With GGA-PBEsol, we obtain for GaLuO3 (R3) a shear modulus (Hill average) of 67.45 GPa, a Young's modulus (Hill average) of 175.9 GPa, an elastic constant C11 of 309.7 GPa, an elastic constant C12 of 121.6 GPa, an elastic constant C13 of 75.46 GPa and an elastic constant C33 of 215.3 GPa. Calculations on In3Ga4As7 (R3m) with PET-MAD-S 1.6 (machine-learned potential) yield a shear modulus (Hill average) of 32.16 GPa, a Young's modulus (Hill average) of 81.55 GPa, an elastic constant C11 of 104.8 GPa, an elastic constant C12 of 36.51 GPa, an elastic constant C13 of 30.99 GPa and an elastic constant C33 of 121.3 GPa. With MACE-MPA-0 (machine-learned potential), we obtain for GePbSSe (R3m) a shear modulus (Hill average) of 13.93 GPa, a Young's modulus (Hill average) of 36.19 GPa, an elastic constant C11 of 69.22 GPa, an elastic constant C12 of 22.13 GPa, an elastic constant C13 of 21.31 GPa and an elastic constant C33 of 28.69 GPa. Calculations on LiAgSe (F-43m) (on the lattice of LiAgS) with MACE-MPA-0 (machine-learned potential) yield a shear modulus (Hill average) of 12.95 GPa, a Young's modulus (Hill average) of 36.79 GPa, an elastic constant C11 of 92.04 GPa, an elastic constant C12 of 70.16 GPa, an elastic constant C44 of 14.49 GPa and a Poisson's ratio (Hill average) of 0.421. With optB88-vdW, we obtain for AgBiBr$_6$Cs$_2$ double perovskite a shear modulus (Hill average) of 9.72 GPa, a Young's modulus (Hill average) of 25.81 GPa, an elastic constant C11 of 45.44 GPa, an elastic constant C12 of 14.86 GPa and an elastic constant C44 of 7.11 GPa. Experimentally, it has a Young's modulus of 22.6 GPa, a C11 of 44.52 GPa (single crystal, inelastic X-ray scattering), a C12 of 19.4 GPa (single crystal, 293 K, Brillouin light scattering) and a C44 of 10.1 GPa (single crystal, 293 K, Brillouin light scattering). With GGA-PBEsol, we obtain for S$_8$SnTi$_3$ (P-4) a shear modulus (Hill average) of 10.29 GPa, a Young's modulus (Hill average) of 25.88 GPa, an elastic constant C11 of 27.73 GPa, an elastic constant C12 of 6.08 GPa and an elastic constant C13 of 16.59 GPa. Calculations on Ni4Hg3Sn3 (P2/m) with PET-OMat-S (machine-learned potential) yield a shear modulus (Hill average) of 32.78 GPa, a Young's modulus (Hill average) of 88.07 GPa, a Poisson's ratio (Hill average) of 0.343, a longitudinal speed of sound in a polycrystal of 3.563 km/s, a transverse speed of sound in a polycrystal of 1.740 km/s and an elastic Debye temperature of 220.9 K. Calculations on AgH (P63mc) with DFT-LDA yield a shear modulus (Hill average) of 28.11 GPa, a Young's modulus (Hill average) of 77.93 GPa, an elastic constant C11 of 150.0 GPa, an elastic constant C12 of 97.56 GPa and an elastic constant C13 of 91.52 GPa. With GFN1-xTB (tight binding), we obtain for Ge$_3$Si$_2$Sn (I-4m2) a shear modulus (Hill average) of 31.49 GPa, a Young's modulus (Hill average) of 82.62 GPa, an elastic constant C11 of 123.0 GPa, an elastic constant C12 of 40.64 GPa, an elastic constant C13 of 57.52 GPa and an elastic constant C33 of 101.6 GPa. With SevenNet-l3i5 (machine-learned potential), we obtain for Cr$_2$HfN$_4$Ti (P2/m) a shear modulus (Hill average) of 52.02 GPa, a Young's modulus (Hill average) of 142.0 GPa, a Poisson's ratio (Hill average) of 0.365, a longitudinal speed of sound in a polycrystal of 5.386 km/s, a transverse speed of sound in a polycrystal of 2.486 km/s and an elastic Debye temperature of 393.3 K. With PET-OMat-S (machine-learned potential), we obtain for RuCoIrSi6 (Imm2) a shear modulus (Hill average) of 60.75 GPa, a Young's modulus (Hill average) of 162.7 GPa, a Poisson's ratio (Hill average) of 0.339, a longitudinal speed of sound in a polycrystal of 6.084 km/s, a transverse speed of sound in a polycrystal of 3.005 km/s and an elastic Debye temperature of 414.0 K. With MACE-MPA-0 (machine-learned potential), we obtain for Ni$_3$PdSi$_4$ (R3) a shear modulus (Hill average) of 51.36 GPa, a Young's modulus (Hill average) of 140.4 GPa, an elastic constant C11 of 244.4 GPa, an elastic constant C12 of 134.3 GPa, an elastic constant C13 of 145.6 GPa and an elastic constant C33 of 242.4 GPa. With SevenNet-0 (machine-learned potential), we obtain for Cr$_2$Tl (I4/mmm) a shear modulus (Hill average) of 22.64 GPa, a Young's modulus (Hill average) of 63.66 GPa, an elastic constant C11 of 189.8 GPa, an elastic constant C12 of 128.5 GPa, an elastic constant C13 of 85.75 GPa and an elastic constant C33 of 109.9 GPa. With SevenNet-0 (machine-learned potential), we obtain for NaCl-type BaS a shear modulus (Hill average) of 21.34 GPa, a Young's modulus (Hill average) of 53.61 GPa, an elastic constant C11 of 75.90 GPa, an elastic constant C12 of 16.99 GPa, an elastic constant C44 of 17.16 GPa and a Poisson's ratio (Hill average) of 0.256. With MACE-MPA-0+D3(BJ) (machine-learned potential), we obtain for Mg4GeSnO8 (P2/m) a shear modulus (Hill average) of 90.08 GPa, a Young's modulus (Hill average) of 223.8 GPa, a Poisson's ratio (Hill average) of 0.242, a longitudinal speed of sound in a polycrystal of 7.527 km/s, a transverse speed of sound in a polycrystal of 4.392 km/s and an elastic Debye temperature of 660.6 K. With LAK, we obtain for B3 AlP a shear modulus (Hill average) of 56.60 GPa, a Young's modulus (Hill average) of 140.5 GPa, an elastic constant C11 of 142.8 GPa, an elastic constant C12 of 64.32 GPa and an elastic constant C44 of 72.38 GPa.